D019 Mn3Ga (P63/mmc) | DFT-r2SCAN | transverse wave speed cT in a polycrystalline solid: 3.025 km/s | Debye temperature (elastic): 404.1 K
lead molybdate (PbMoO4) (I41/a), at 16 GPa | DFT-HSE06 | volume: 12.9 A^3/atom; vs experiment: PbMoO4 (I41/a) at ambient pressure: volume = 14.90 Å³/atom (diffraction)
ε-NbN (P63/mmc), at 3 GPa | DFT-HSE06 | calculated band gap Eg: 0.00 eV; vs experiment: NbN (phase not stated) at ambient pressure: band gap = 0 eV (a metal, no gap)
Hf4N3 (C2/m), -3% biaxial strain in the (001) plane | SG4 | volume: 12.4 A^3/atom
Ir4HgGa3 (P4/mmm), on the lattice of Ir4ZnGa3 | SCAN+rVV10 | density of states within about 0.2 eV of the Fermi energy: 0.181 states/eV per atom
VFe2Pt2 (C2/m), +1% uniaxial strain along [010] | DFT-r2SCAN (remark: doubtful) | net spin moment: 0.90 Bohr magnetons per atom
ScCu7O12 (Im-3), +3% biaxial strain in the (110) plane | SevenNet-l3i5 (machine-learned potential) | volume: 9.9 A^3/atom
TaVW6 (Cmmm) | PBEsol+DMFT | maximum PM-phase persistent d-shell moment: 0.081 μ_B | largest instantaneous d-shell moment m_inst: 1.786 μ_B | m*/m_band: 1.036
Ti2FeIr2CuGa2 (I-4) | DFT-PBEsol | formation energy from the elements: -0.56 eV/atom
Pb3Ge3S2Se4 (P-3m1) | PET-OMat-S (machine-learned potential) | volume: 25.3 A^3/atom
Cs2KVBr6 (Fm-3m), spins alternating (001) planes | DFT-r2SCAN | highest spin moment of any atom: 1.961 μ_B
WTiCrC3 (P3m1) | DFT-r2SCAN | volume: 9.8 A^3/atom
MgNi2O3 (C2/m) | DFT-r2SCAN | hole eff. mass (directional harmonic avg.): 1.174 m_0 | highest spin moment of any atom: 1.692 μ_B
HfSSe (P2) | rev-vdW-DF2 (remark: doubtful: it relaxed to a cell whose proportions differ from the given one's by over 8%) | calculated Eg^dir: 1.843 eV
D019 MoCo3 (P63/mmc), +1% biaxial strain in the (0001) plane, other dimensions held | DFT-PBEsol | mean nearest-neighbour distance: 2.481 angstrom | shortest center-to-vertex distance in the Mo coordination polyhedron: 2.519 angstrom | longest Mo bond length in the first coordination shell: 2.545 angstrom
Cd2Hg2SSe2Te (Amm2) | Stillinger-Weber (force field) | volume: 28.5 A^3/atom
CuInCl4 (C2/m) | rev-vdW-DF2 | formation energy from the elements: -0.96 eV/atom
C4F6 (R-3m), +3% biaxial strain in the (0001) plane | TASK | calculated Eg^dir: 7.240 eV
Nb2WMoSe8 (Pmm2) | GFN1-xTB (tight binding) (remark: doubtful: it relaxed to a cell whose proportions differ from the given one's by over 8%) | calculated band gap Eg: 0.00 eV
ReIr8 (I4/mmm) | DFT-HSE06 | formation energy from the elements: -0.13 eV/atom
Co2Cu5Al (R-3m) | MACE-MPA-0 (machine-learned potential) | bulk modulus B: 140 GPa
Ru3WGe4 (R3) | DFT-PBEsol | formation energy from the elements: -0.19 eV/atom
TlYbSe2 (P63/mmc), on the lattice of CsYbSe2 | mTASK (remark: 4f levels left out) | calculated Eg^dir: 3.688 eV
Ta11NbCr4 (Pm-3m), +1% uniaxial strain along [111] | MS-B86bl | density of states within about 0.4 eV of the Fermi energy: 1.211 states/eV per atom
In3Al2N3P2 (Cm) | DFT-PBEsol | volume: 16.6 A^3/atom
yttrium tantalate (YTaO4) (P-4m2), on the lattice of BiTaO4 | DFT-r2SCAN (remark: doubtful) | me*: 0.78 m_0
ScAgIn2 (Fm-3m) | SevenNet-l3i5 (machine-learned potential) (remark: without LO-TO splitting) | top zone-centre optical mode: 135 cm⁻¹
YLuIn2Al4 (P4/mmm) | DFT-r2SCAN | lowest zone-center optical phonon frequency (negative if imaginary): 84.12 cm⁻¹
Ba6Sr5CaMg4 (C2/m), +2% biaxial strain in the (010) plane | MACE-MPA-0 (machine-learned potential) | volume: 48.9 A^3/atom
Ti3Mn2Pd (P4/mmm) | DFT-PBEsol | formation energy from the elements: -0.46 eV/atom
C6H4ClNO (P21), at 0.5 GPa | HSE06+D3(BJ) | calculated band gap Eg: 2.64 eV
FeB-type hafnium monosilicide | DFT-PBEsol | Debye temperature (elastic): 406.9 K